DFT results

Within HSE03, ZrCoAs (F-43m) is found to have a computed smallest direct gap of 2.561 eV.
Experimentally, PbS (Fm-3m) has a smallest direct gap of 0.41 eV (rocksalt, 300 K). B1 PbS was studied in PBEsol0, where its computed smallest direct gap equals 1.446 eV.
La4HfZr2O12 (R-3) (ε_[11-20] = +2%, uniaxial) was studied in PBE0@PBE, where its computed smallest direct gap equals 6.602 eV.
Measurements on unstrained Se (P3221) find a smallest direct gap of 1.95 eV (at an unstated temperature). Within PBE+D3(BJ), trigonal Se (P3_221) (ε_biax = -2% in the (11-20) plane) is found to have a computed smallest direct gap of 0.608 eV.
Within DFT-PBEsol, Hf3GeO8 (Cmmm) is found to have a computed smallest direct gap of 1.395 eV.
When unstrained In2O3 (Ia-3) is measured, the band gap is 2.6 eV. Within HSE06@PBE, rh-In2O3 (ε_biax = +2% in the (11-20) plane) is found to have a computed smallest direct gap of 2.459 eV.
Experimentally, unstrained CsCl (Pm-3m) has a band gap of 8.0 eV. B2 CsCl (ε_biax = +0.5% in the (001) plane) was studied in PBE0, where its computed smallest direct gap equals 7.024 eV.
half-Heusler HfNiSi (pressure: 16 GPa) was studied in hybrid DFT (HSE06), where its computed smallest direct gap equals 1.552 eV.
Within PBE0@PBE, TlSbTe2 (R-3m) is found to have a computed smallest direct gap of 0.815 eV.
When unstrained LiNbO3 (R3c) is measured, the smallest direct gap is 3.8 eV (single crystal, optical absorption). ferroelectric LiNbO3 (ε_biax = +3% in the (0001) plane) was studied in HSE06@PBE, where its computed smallest direct gap equals 5.395 eV.
ordered ZnSe0.8Te0.2 (I-4m2) was studied in DFT-PBEsol, where its computed smallest direct gap equals 0.986 eV.
Sr2TiPbO6 (P4/mmm) (at 6 GPa) was studied in revPBE, where its computed smallest direct gap equals 1.282 eV.
A two-dimensional structure of GaSe (uniaxially strained by +1.6% along a shortest lattice vector, transverse dimensions unchanged) was studied in HSEsol, where its computed smallest direct gap equals 2.890 eV.
Within DFT (LDA), HfZr2TiO8 (C222) (ε_biax = -1% in the (001) plane) is found to have a computed smallest direct gap of 2.955 eV.
Experimentally, unstrained HfO2 (monoclinic, P21/c) has a smallest direct gap of 5.61 eV (powder, 300 K, diffuse reflectance). monoclinic HfO2 (P21/c) (+1% biaxial strain in the (010) plane) was studied in DFT-PBEsol, where its computed smallest direct gap equals 4.134 eV.
Mg3ZnO4 (C2/m) was studied in DFT-PBE, where its computed smallest direct gap equals 3.575 eV.